Calculated properties

r2SCAN meta-GGA gives Co3Pt (space group Pmmn) an average volume per atom of 12.0 A^3/atom.
r2SCAN meta-GGA gives the lanthanum yttrium ruthenium oxide La2YRuO6 (space group P21/c) an average volume per atom of 13.8 A^3/atom.
r2SCAN meta-GGA predicts that the tungsten molybdenum boride WMoB (space group P4/mbm) has an average volume per atom of 12.2 A^3/atom.
r2SCAN meta-GGA predicts that Ga5RuO4 (space group P21/m) has an average volume per atom of 11.9 A^3/atom.
r2SCAN meta-GGA gives Cs2AgO4N (space group P1) (spin-restricted) an average volume per atom of 21.6 A^3/atom.
r²SCAN+U+rVV10 predicts that the chromium tin fluoride CrSnF7 (space group Cmme) has an average volume per atom of 11.5 A^3/atom.
r2SCAN meta-GGA predicts that Ga2MgGeN4 (space group I-42m) has an average volume per atom of 11.5 A^3/atom.
r2SCAN meta-GGA gives V2SrO4Se2 (space group P21) an average volume per atom of 16.7 A^3/atom.
r²SCAN+rVV10 gives the yttrium gold indium selenide YAu2InSe5 (space group P-1) an average volume per atom of 27.7 A^3/atom.
r2SCAN meta-GGA gives Cr3SiP2 (space group Pnma) (spin-restricted) an average volume per atom of 12.2 A^3/atom.
r2SCAN meta-GGA gives zinc aluminum selenide (ZnAl2Se4) (space group Fd-3m) an average volume per atom of 21.2 A^3/atom. In experiments on ZnAl2Se4 (I-4), the volume is 23.58 Å³/atom (diffraction).
r²SCAN+U gives the niobium vanadium oxide Nb2VO5 (space group C2/m) an average volume per atom of 11.8 A^3/atom.
r²SCAN+U gives the gallium aluminum vanadium oxide GaAlVO4 (space group Imma) an average volume per atom of 10.0 A^3/atom.
r2SCAN meta-GGA gives the palladium ruthenium molybdenum oxide PdRuMoO6 (space group P-1) an average volume per atom of 11.3 A^3/atom.
r²SCAN+rVV10 predicts that the yttrium iron sulfide Y2FeS4 (space group Cm) has an average volume per atom of 21.1 A^3/atom.
r²SCAN+rVV10 gives Au6AlP3 (space group P-1) an average volume per atom of 18.2 A^3/atom.